B2 GdMg (Pm-3m): theory against experiment

Density. In the lab it is 5.442 g/cm³ (CsCl type, powder, 302 K, X-ray diffraction). Calculations give 5.582 g/cm³ with DFT (PBEsol) and 5.34 g/cm³ with DFT (PBE).

Volume. Experiment gives 27.96 Å³/atom (diffraction). Calculations give 28.2 Å³/atom with DFT (PBE), 27.93 Å³/atom with MACE-MPA-0 (machine-learned potential), 28.19 Å³/atom with PET-OMat-S (machine-learned potential), 27.01 Å³/atom with DFT (PBEsol) and 28.05 Å³/atom with r2SCAN meta-GGA.

Lattice constant a. Experiment gives 3.812 Å (CsCl type, powder, 302 K, X-ray diffraction). Calculations give 3.78 Å with DFT (PBEsol).

Net moment. Measurements give 2.5 μB/atom (roughly, the net moment of a canted state, at a low temperature, by magnetisation measurements). Calculations give 3.811 μB/atom with DFT (PBEsol), 3.784 μB/atom with DFT (PBE) and 3.959 μB/atom with r2SCAN meta-GGA.